Computed values

WTiSi3C5 (space group P3m1), -0.8% uniaxial strain along [11-20] / HISS (remark: doubtful: the cells may differ in a second way, such as a distortion that only some of them made, so their differences needn't come from the stated change) / density of electronic states g(E) within roughly 0.2 eV on either side of the Fermi level: 0.142 states/eV per atom / total energy per atom referenced to zero strain: -1.907 meV/atom / tension-positive uniaxial stress: -1.219 GPa
Ag3AuTeSe (space group R3), +0.8% biaxial strain in the (0001) plane / DFT-HSE06 / strain component in the direction normal to (0001): -0.297 %
MoAu (space group Cmme) / DFT-PBEsol / cell volume per atom: 16 Å³/atom
CdHg4Zn3Se8 (space group R3m) / DFT-PBEsol / c44: 15.84 GPa / Poisson's ratio (Hill): 0.355 / aggregate compressional wave velocity VP: 3.370 km s⁻¹ / polycrystalline transverse sound velocity: 1.598 km s⁻¹ / elastic-constant Debye temperature TD: 180.1 K
Mg2PbSnS4 (space group P2/m) / PBEsol0 / calculated band gap: 1.7 eV
PbTe2 (space group I4/mcm), +2.25% shear strain between [110] and [001] / SevenNet-0 (machine-learned potential) / minimum optical phonon frequency ω_min at the Γ point (imaginary modes negative): -26.33 1/cm
CuNi3Al4 (space group Cmmm) / DFT-r2SCAN / intrinsic resistivity at 300 K: 6 micro-ohm cm
ZrMoSi6 (space group P4/mmm) / DFT-HSE06 / cell volume per atom: 15 Å³/atom
La2Ag2O5 (space group C2/m), at 8 GPa / PET-OMAD-S (machine-learned potential) (remark: without LO-TO splitting) / maximum zone-center phonon frequency (no LO-TO splitting): 561 1/cm
NaK2P (space group Fm-3m) / DFT-r2SCAN / cell volume per atom: 29 Å³/atom
Sc3AlN (space group P6_3/mmc) / DFT-r2SCAN / ρab (phonon-limited, 300 K): 69.70 micro-ohm cm / ρph(300 K) along c: 42.54 micro-ohm cm / electron-phonon coupling strength λ: 0.268 / electronic mean free path at T = 300 K: 4.036 nm; vs experimental value: Sc3AlN (Pm-3m): resistivity = 41.2 μΩ cm (single crystal, film, 295 K)
Ga2AlBP4 (space group I-42m) / DFT-r2SCAN / calculated band gap: 1.4 eV
lanthanum yttriate (space group P-6m2) / TASK / calculated minimum vertical band gap: 3.628 eV
Ba2ZnF6 (space group P-3m1) / DFT-PBEsol (remark: without LO-TO splitting) / maximum zone-center phonon frequency (no LO-TO splitting): 445 1/cm
Ca2InGaN2 (space group P4mm), at 6 GPa / r²SCAN+SOC / density of electronic states g(E) within roughly 0.2 eV on either side of the Fermi level: 0.127 states/eV per atom
Rh10NiPt (space group I4/mmm) / DFT-r2SCAN / net magnetization: 0.2 μB per atom
LaAu2ZnGe (space group I-4m2) / PET-OMat-S (machine-learned potential) / cell volume per atom: 22 Å³/atom
Pd2Tl3 (space group P-3m1) / PET-OMat-S (machine-learned potential) / Hill-averaged shear modulus GH: 14.47 GPa / Hill Young's modulus EH: 40.25 GPa / c11: 77.05 GPa / c12: 57.55 GPa / c13: 44.92 GPa / c33: 107.6 GPa
MoCu6Al (space group P4/mmm) / PET-OMat-S (machine-learned potential) / formation energy from the elements: 0.1 eV/atom
HfSi3C4 (space group P-4m2) / DFT-PBEsol / cell volume per atom: 12 Å³/atom
HfSe (space group P6_3/mmc) / DFT-r2SCAN / minimum optical phonon frequency ω_min at the Γ point (imaginary modes negative): 112.7 1/cm
C15 NbCo2 (space group Fd-3m), +1% biaxial strain in the (001) plane / BLYP / density of electronic states g(E) within roughly 0.2 eV on either side of the Fermi level: 1.774 states/eV per atom / total energy per atom referenced to zero strain: 2.416 meV/atom / average in-plane stress (tensile positive): 2.927 GPa
gallium orthoniobate (space group Pnc2) / DFT-HSE06 (remark: doubtful: it includes the strain energy of another functional's geometry) / formation energy from the elements: -2.4 eV/atom
SiBr2Cl (space group C2/m), at 2 GPa / HSE06+D3 / longest center-to-vertex distance in the Cl coordination polyhedron: 2.025 angstrom / volume change: -18.14 %
NbNi5 (space group F-43m), at 4 GPa / OFR2 / density of electronic states g(E) within roughly 0.2 eV on either side of the Fermi level: 0.731 states/eV per atom
WMo3S6Te2 (space group P3m1), +2.4% biaxial strain in the (0001) plane / DFT-HSE06 / calculated band gap: 0.4 eV
Zn3TiRh4 (space group P4/mmm) / DFT-r2SCAN (remark: without LO-TO splitting) / maximum zone-center phonon frequency (no LO-TO splitting): 277 1/cm
Sc2NiSb (space group Amm2) / OFR2 / calculated band gap: 0.0 eV
In2Al2Sb3As (space group P-4m2) / SevenNet-l3i5 (machine-learned potential) (remark: without LO-TO splitting) / maximum zone-center phonon frequency (no LO-TO splitting): 287 1/cm
monoclinic indium orthoniobate, at 8 GPa / CHGNet 0.3.0 (machine-learned potential) / cell volume per atom: 12 Å³/atom; vs experimental value: InNbO4 (P2/c) at ambient pressure: volume = 11.96 Å³/atom (diffraction)
Pt3Mg (space group Cmmm) / r²SCAN+SOC / density of electronic states g(E) within roughly 0.2 eV on either side of the Fermi level: 0.647 states/eV per atom / Fermi velocity averaged over the Fermi surface: 5.075 10⁵ m/s
TiNiCuAl (space group F-43m) / optB86b-vdW / formation energy from the elements: -0.5 eV/atom